First-principles data

formula & space group & case & functional & calculated minimum direct band gap [eV] & lab value \\
\hline
cubic thallium monoiodide & Fm-3m & - & HSE06 hybrid DFT & 2.827 & TlI (Cmcm): band gap = 2.8 eV \\
monoclinic ruthenium tetraoxide & C2/c & - & HSE06+D3 & 3.927 & - \\
rhombohedral In2Al3P2As3 & R3m & - & HSE06 hybrid DFT & 1.666 & - \\
rhombohedral barium hexafluorostannate & R-3m & - & PBEsol+D3 & 4.530 & - \\
Al5P2AsSb2 & R3m & - & GW (G0W0 from HSE06) & 1.433 & - \\
Sr2SiO4 & I4/mmm & on the lattice of Ca2SiO4 & RS-DDH & 6.914 & - \\
rhombohedral PbCdSe2 & R3m & - & HSE06 hybrid DFT & 1.848 & - \\
orthorhombic indium(II) sulfide & Pnnm & +1% (100) biaxial strain & N12 & 1.834 & unstrained InS (orthorhombic, Pnnm): smallest direct gap = 2.58 eV (single crystal, 10 K, optical absorption) \\